orthorhombic Li$_{3}$Ag$_{3}$Sn$_{2}$ in #25, (001)-plane biaxial strain: -1.5% by SevenNet-0 (machine-learned potential) => average volume per atom 18 Å³/atom
orthorhombic HfTa$_{3}$Si$_{4}$ in #59 by PET-OMAD-S (machine-learned potential) => average volume per atom 16 Å³/atom
orthorhombic TaMo in #65 by DFT-PBEsol => average volume per atom 16 Å³/atom
Li2AgAuPd2O4 in Pmm2, -1% biaxial strain in the (100) plane by DFT-PBE => average volume per atom 13 Å³/atom
InBNAs in P3m1, at 0.5 GPa by DFT (LDA) => average volume per atom 14 Å³/atom
rhombohedral strontium stannate in #148 by rigid-ion Morse (force field) => average volume per atom 15 Å³/atom [experimental value: SrSnO3 (Pnma): volume = 13.07 Å³/atom (diffraction)]
wurtzite zinc selenide by DFT-PBE => average volume per atom 24 Å³/atom [experimental value: volume = 22.39 Å³/atom (diffraction)]
tetragonal ordered Hf$_{0.25}$Zr$_{0.75}$O$_{2}$ in #115, (100)-plane biaxial strain: +2.25% by PET-OMat-S (machine-learned potential) => average volume per atom 12 Å³/atom
tetragonal BaSrHfSnO$_{6}$ in #131, (001)-plane biaxial strain: -4.5% by DFT-PBEsol => average volume per atom 13 Å³/atom
orthorhombic ordered Mg$_{0.75}$Zn$_{0.25}$O in #47, -2% uniaxial strain parallel to [100] by DFT-PBEsol => average volume per atom 9 Å³/atom
tetragonal Sr$_{2}$Mn$_{2}$O$_{5}$ in #123, starting from the P4/mmm structure by DFT-PBEsol (remark: not the ground state) => average volume per atom 12 Å³/atom [experimental value: Sr2Mn2O5 (Pbam): volume = 12.58 Å³/atom (diffraction)]
monoclinic Hf$_{2}$CN in #12 by DFT-PBE => average volume per atom 12 Å³/atom
rhombohedral sodium cobalt oxide in #160 by MACE-MPA-0 (machine-learned potential) => average volume per atom 10 Å³/atom
Sb in Pm-3m by DFT-PBEsol => average volume per atom 28 Å³/atom [experimental value: volume = 31.55 Å³/atom (diffraction)]
LaLuN2 in P4/mmm by DFT-r2SCAN => average volume per atom 16 Å³/atom
MgZnSe2 in Cm by DFT-PBEsol => average volume per atom 24 Å³/atom
rhombohedral Lu$_{4}$Ti$_{3}$O$_{12}$ in #148 by DFT-r2SCAN => average volume per atom 11 Å³/atom
hexagonal LaCu$_{2}$ in #191 by MACE-MPA-0 (machine-learned potential) => average volume per atom 21 Å³/atom [experimental value: volume = 20.76 Å³/atom (diffraction)]
tetragonal SnSi$_{2}$CGe$_{2}$ in #119 by PET-OMAD-S (machine-learned potential) => average volume per atom 19 Å³/atom
trigonal GaBP$_{2}$ in #156 by WC => average volume per atom 16 Å³/atom
orthorhombic ordered Mo$_{0.25}$W$_{0.75}$S$_{2}$ in #44, (010)-plane biaxial strain: -2% by r²SCAN+rVV10 => average volume per atom 17 Å³/atom
Cu in Fd-3m by WC => average volume per atom 12 Å³/atom [experimental value: Cu (Fm-3m): volume = 11.81 Å³/atom (diffraction)]
tetragonal Ba$_{2}$TiSnO$_{6}$ in #123 by MACE-MPA-0 (machine-learned potential) => average volume per atom 14 Å³/atom
NbP in F-43m by PET-OMat-S (machine-learned potential) => average volume per atom 22 Å³/atom